[PBE] lead(II) oxide (PbO), 2D sheet, uniaxially strained in-plane by +2.4%, normal to a shortest lattice vector: ionization potential = 4.7 eV
[r2SCAN] cubic PtSn intermetallic [No. 221], with the lattice vectors of CoSn: elastic constant C44 = 66.56 GPa, Poisson's ratio (Hill average) = 0.466
[PBE] trigonal ordered ZnS0.5Se0.5 [No. 156], under 3 GPa pressure: static permittivity = 9
[MACE-MPA-0 (machine-learned potential)] cubic ordered Hf0.5Zr0.5W2 [No. 216], +4.5% (001) biaxial strain, out-of-plane dimension fixed: energy relative to the unstrained cell = 108.4 meV/atom, mean in-plane stress, positive in tension = 18.50 GPa
[PBE] monoclinic Mn3Ga2Al10 intermetallic [No. 8]: largest spin moment on one atom = 0.400 μB
[MACE-MPA-0 (machine-learned potential)] hexagonal Mn6RuPd intermetallic [No. 187]: shear modulus (Hill average) = 73.31 GPa, Young's modulus (Hill average) = 164.0 GPa, elastic constant C11 = 196.9 GPa, elastic constant C12 = 34.46 GPa, elastic constant C13 = 0.76 GPa, elastic constant C33 = 182.9 GPa
[PBE] tetragonal Sb2Se8I [No. 97]: energy of formation = 0.0 eV per atom
[PBEsol] double perovskite Cs2AgInBr6 [Fm-3m], at 4.5 GPa: lattice constant a = 10.51 Å, density = 5.542 g/cm³, mean distance to the nearest neighbour = 2.838 Å, shortest distance from Cs to its first shell of neighbours = 3.715 Å, longest distance from Cs to its first shell of neighbours = 3.715 Å, change in volume = -10.79 % [experiment: Cs2AgInBr6 (cubic double perovskite, Fm-3m) at ambient pressure: a = 11 Å (powder, XRD)]
[r2SCAN] monoclinic sodium bismuth titanate (NaBiTi2O6) [No. 12], (100) plane strained biaxially by -1%: mean electron mass = 1.60 electron masses
[TPSS] alpha-Sn [Fd-3m]: volume = 36 Å³ per atom [experiment: volume 34.19 Å³/atom (diffraction)]
[PBE] trigonal TiSiC2 [No. 156]: volume = 12 Å³ per atom
[LDA] hexagonal BaHfNi4Al6 intermetallic [No. 191], -3% uniaxial strain parallel to [1-100]: density of states within about 0.4 eV of the Fermi level = 0.557 states/eV per atom
[GFN1-xTB (tight binding)] rhombohedral HfGeSi4N8 [No. 160]: hole mass (harmonic mean over directions) = 1.052 m_e, shear modulus (Hill average) = 140.3 GPa, Young's modulus (Hill average) = 342.1 GPa, elastic constant C11 = 403.8 GPa, elastic constant C12 = 91.30 GPa
[Stillinger-Weber (force field)] hexagonal cadmium telluride (CdTe) [No. 181], -2% uniaxial strain parallel to [0001]: volume = 32 Å³ per atom [experiment: unstrained CdTe (F-43m): volume 34.01 Å³/atom (diffraction)]
[MACE-MPA-0 (machine-learned potential)] rock salt neodymium monoselenide [No. 225]: shear modulus (Hill average) = 27.01 GPa, Young's modulus (Hill average) = 71.58 GPa, elastic constant C11 = 171.3 GPa, elastic constant C12 = 16.70 GPa, elastic constant C44 = 10.88 GPa, Poisson's ratio (Hill average) = 0.325
[MS2] cubic MoIr3 intermetallic [No. 221]: volume = 14 Å³ per atom [experiment: MoIr3 (P63/mmc): volume 14.29 Å³/atom (diffraction)]